Calculations on the (100) surface plane of RhMoP (Pnma) with DFT (r2SCAN) yield a work function of 4.84 eV. With DFT (r2SCAN), we obtain for the (110) surface plane of RhSm2Ge3 (Fmmm) a work function of 3.85 eV. With DFT (r2SCAN), we obtain for the (001) surface plane of Co2TaB4 (Immm) (spin polarization neglected) a work function of 5.03 eV. Calculations on the (121) surface plane of RuNiSc (Imma) (spin polarization neglected) with DFT (r2SCAN) yield a work function of 3.98 eV. With DFT (r2SCAN), we obtain for the (201) surface plane of MgSc2Ge2 (P4/mbm) a work function of 3.95 eV. With r2SCAN+rVV10, we obtain for the (0001) surface plane of AuBi3Se2 (P-3m1) a work function of 5.53 eV. With r2SCAN+rVV10, we obtain for the (10-10) surface plane of TiP-type zirconium monoarsenide a work function of 4.13 eV. Calculations on the (111) surface plane of gold with r2SCAN+rVV10 yield a work function of 5.28 eV. When it is measured, the work function is 5.31 eV ((111) face). With DFT (r2SCAN), we obtain for the (110) surface plane of V5Si4 (P41212) a work function of 4.75 eV. With DFT (r2SCAN), we obtain for the (130) surface of Ca2Pd2Sb (Fdd2) a work function of 3.41 eV. Calculations on the (213) surface plane of RuZr6O (P-1) with DFT (r2SCAN) yield a work function of 3.42 eV. Calculations on the (10-10) surface of Ti3SiN2 (P63/mmc) with DFT-PBEsol yield a work function of 3.46 eV. Calculations on the (010) surface plane of In2Mn2Ge (P-3m1) with DFT (r2SCAN) yield a work function of 4.10 eV. Calculations on the (30-1) surface plane of Ni5B2 (C2/c) (spin polarization neglected) with DFT (r2SCAN) yield a work function of 4.95 eV. Calculations on the (121) surface plane of AlIr4 (I4/m) with DFT (r2SCAN) yield a work function of 5.21 eV. Calculations on the (110) surface plane of TaSi (Immm) with DFT (r2SCAN) yield a work function of 4.86 eV. Calculations on the (332) surface plane of cobalt distannide (I4/mcm) with DFT (r2SCAN) yield a work function of 4.42 eV. Calculations on the (170) surface plane of V6Si5 (Ibam) with DFT-PBEsol yield a work function of 4.44 eV. With DFT (r2SCAN), we obtain for the (221) surface plane of L12 lanthanum tristannide a work function of 3.63 eV. Calculations on the (010) surface plane of Zn2NiSr3 (Pnma) (spin polarization neglected) with r2SCAN+rVV10 yield a work function of 2.77 eV. Calculations on the (100) surface plane of InCuPd2 (I4/mmm) with DFT (r2SCAN) yield a work function of 4.40 eV. Calculations on the (10-11) surface plane of Hf5Si3N (P63/mcm) with DFT-PBEsol yield a work function of 3.51 eV. Calculations on the (010) surface plane of Ni2Y3Ge3 (Cmcm) (spin polarization neglected) with DFT (r2SCAN) yield a work function of 2.91 eV. Calculations on the (111) surface of Hf2ReCu (Fm-3m) with DFT (r2SCAN) yield a work function of 3.60 eV.